Formula, Symmetry, System, observed, Functional, Remark, Result
BaCaPdAu, "R3m, #160", -, -, DFT-r2SCAN, -, highest ν_NQR(Au) 41.3 MHz
Ni2PtSi, "I4/mcm, #140", -, -, DFT-r2SCAN, -, electric field gradient V_zz at Pt -17.4 ×10²¹ V/m²; Pt-site field-gradient asymmetry parameter 0.00
Sr4PaN4, "C2/m, #12", -, -, r²SCAN+rVV10 shifted to the HSE06 gap, -, static index of refraction (electronic only) 2.62; high-frequency relative permittivity 6.86; n(589 nm) 3.09; birefringence in the long-wavelength limit 0.262; birefringence value (Δn) at λ = 589 nm 0.327; photon energy at which the direct absorption coefficient reaches 1 μm⁻¹ 1.44 eV
Ba4Ru3O10, "Cmce, #64", -, Néel temperature 105 K (roughly), DFT-r2SCAN, -, AFM ordering temperature (T_N) 30 K; mean-field estimate of the ordering temperature 185 K; Curie–Weiss temperature -97 K
Ni3PdPt, C2/m, -, -, r²SCAN with spin–orbit coupling, -, local orbital moment on Pd with [1 0 0.61] as the spin quantisation axis 0.020 μ_B; local orbital moment on Pt with [1 0 0.61] as the spin quantisation axis 0.091 μ_B; local orbital moment on Pd with [1 0 −0.92] as the spin quantisation axis 0.016 μ_B; local orbital moment on Pt with [1 0 −0.92] as the spin quantisation axis 0.095 μ_B
orthorhombic MgGeN2, -, "Ge_N defect, site at 0.1 0.14 0.41, multiplicity 4, Wyckoff letter a", -, DD-RSH-CAM, further charges may be stable, transition level ε(+/2+) measured from the VBM 1.28 eV
Y6PtGe2Se3, "C2/m, #12", -, -, r²SCAN+rVV10, -, product of resistivity and electron mean free path along the least favourable axis 121 ×10⁻¹⁶ Ω m²
LiFe6Ge5, "R-3m, #166", -, -, r²SCAN with spin–orbit coupling, -, MAE density -0.014 MJ/m³; MCA energy -0.0023 meV per magnetic atom
Y5Os2O12, "C2/m, #12", 189Os nuclear gamma resonance (NGR) spectrum, -, DFT-r2SCAN, -, quadrupolar coupling constant at the Os nucleus -26.13 mm/s; electric field gradient V_zz at Os -36.7 ×10²¹ V/m²; Os-site field-gradient asymmetry parameter 0.86
CuZn(OH)3Cl, "P2_1/m, #11", calculated at 300 K, -, r²SCAN+rVV10, -, phonon thermal conductivity along the a axis 4.9 W m⁻¹ K⁻¹; lattice thermal conductivity along the c axis 1.9 W m⁻¹ K⁻¹
Ba2Pd4AuBi3, P-4m2, 197Au Mössbauer spectrum, -, r²SCAN+rVV10, -, Mössbauer quadrupole splitting of gold 1.54 mm/s; electric field gradient V_zz at Au 14.6 ×10²¹ V/m²; Au-site field-gradient asymmetry parameter 0.00
ScMnRu2C, "P4/mmm, #123", -, -, r²SCAN with spin–orbit coupling, -, Mn orbital moment for magnetization along the c axis 0.022 μ_B; orbital contribution to the Mn magnetic moment with spins oriented along the a axis 0.036 μ_B
Tl2TmNpSe4, "P2/m, #10", -, -, r²SCAN+rVV10, 4f levels left out, formation energy with SOC -1.412 eV atom⁻¹
Sr2AuZn3, "Fmmm, #69", 197Au nuclear gamma resonance (NGR) spectrum, -, DFT-r2SCAN, -, Mössbauer quadrupole splitting of gold 2.82 mm/s; electric field gradient V_zz at Au 26.5 ×10²¹ V/m²; Au-site field-gradient asymmetry parameter 0.05
CaScAu2Si2, P-6m2, -, -, DFT-r2SCAN, -, Au-site field-gradient asymmetry parameter 0.00; abs(C_Q) for Au 410 MHz; highest ν_NQR(Au) 205 MHz
MnFeSi2, "P4/mmm, #123", -, -, r²SCAN with spin–orbit coupling, -, Mn orbital moment for magnetization along the c axis 0.015 μ_B; orbital contribution to the Mn magnetic moment with spins oriented along the a axis 0.020 μ_B
Y2Hf2O5Se2, "I4/mmm, #139", "F_O defect, Wyckoff site 8g, x = 0, y = 0.5, z = 0.1, growth conditions minimizing the defect's E_form", -, r²SCAN with HSE06 band edges, -, defect formation energy with E_F halfway between the VBM and CBM 0.50 eV
Li4Ta3NbO12, "R3, #146", "Ta_Nb defect, defect formation energy minimized over growth conditions", -, r²SCAN with HSE06 band edges, -, defect formation energy with E_F halfway between the VBM and CBM -0.05 eV
Tl2HgNpBr8, P2/m, -, -, r²SCAN+U, -, Tl-site field-gradient asymmetry parameter 0.15; electric field gradient V_zz at Hg -49.8 ×10²¹ V/m²; Hg-site field-gradient asymmetry parameter 0.17; abs(C_Q) for Hg 466 MHz; highest ν_NQR(Hg) 234 MHz
Ba2La3Ti2Nb2O15, "P-3c1, #165", -, -, DFT-HSE06, -, calculated energy band gap 0.62 eV
K2IrH2F8, "P2_1/c, #14", -, -, DFT-r2SCAN, -, electric field gradient V_zz at Ir -31.6 ×10²¹ V/m²; Ir-site field-gradient asymmetry parameter 0.07
NiPt, Cmcm, -, -, DFT-r2SCAN, -, Ni-site field-gradient asymmetry parameter 0.71; electric field gradient V_zz at Pt -9.61 ×10²¹ V/m²; Pt-site field-gradient asymmetry parameter 0.08
SrIrAs2, "Cmcm, #63", -, -, DFT-r2SCAN, -, abs(C_Q) for Ir 219 MHz; highest ν_NQR(Ir) 114 MHz
GdAuSe2, "P-42_1m, #113", -, -, DFT-r2SCAN, -, electric field gradient V_zz at Au 10.3 ×10²¹ V/m²; Au-site field-gradient asymmetry parameter 0.00
Ce2GeNbN5, "Cmc2_1, #36", -, -, DFT-r2SCAN, -, electric field gradient V_zz at Ge 7.72 ×10²¹ V/m²; Ge-site field-gradient asymmetry parameter 0.21; abs(C_Q) for Ge 36.6 MHz; highest ν_NQR(Ge) 6.07 MHz; electric field gradient V_zz at Nb 5.00 ×10²¹ V/m²; Nb-site field-gradient asymmetry parameter 0.05
MnAuZn3, "Cmcm, #63", -, -, DFT-r2SCAN, -, electric field gradient V_zz at Au 7.66 ×10²¹ V/m²; Au-site field-gradient asymmetry parameter 0.09
Li4TiIrO6, "C2, #5", 193Ir nuclear gamma resonance (NGR) spectrum, -, DFT-r2SCAN, -, Mössbauer quadrupole splitting of iridium -3.78 mm/s; electric field gradient V_zz at Ir -24.4 ×10²¹ V/m²; Ir-site field-gradient asymmetry parameter 0.18
Ca2Os2Ge2C, C2/m, -, -, DFT-r2SCAN, -, electric field gradient V_zz at Os -5.68 ×10²¹ V/m²; Os-site field-gradient asymmetry parameter 0.20
amorphous Hf–O (33.3 at.% Hf and 66.7 at.% O), -, "Ca_Hf defect, average over sites", -, DFT-r2SCAN, the same calculation in HSE06 failed its lab check; a learned potential made the glass, transition level ε(-/0) measured from the VBM 1.25 eV; transition level ε(2-/-) measured from the VBM 0.42 eV; transition level ε(2-/0) measured from the VBM 0.84 eV
CaGaSn, P63/mmc, holes, -, HSE06 with spin–orbit coupling, -, maximum PF/τ at 600 K 1.8 ×10¹⁰ W/(m K² s); maximum PF/τ at 900 K 2.6 ×10¹⁰ W/(m K² s)
Eu2H3I, "P-3m1, #164", -, -, r²SCAN with spin–orbit coupling, -, Eu orbital moment for magnetization along the c axis -0.038 μ_B; I orbital moment for magnetization along the c axis 0.003 μ_B; orbital contribution to the I magnetic moment with spins oriented along the a axis 0.003 μ_B
epsilon-Ag2V4O11, C2/m, -, -, DFT-r2SCAN, -, √⟨u²⟩ per Cartesian component for Ag at 0 K 0.047 Å; √⟨u²⟩ per Cartesian component for V at 0 K 0.040 Å; √⟨u²⟩ per Cartesian component for O at 0 K 0.061 Å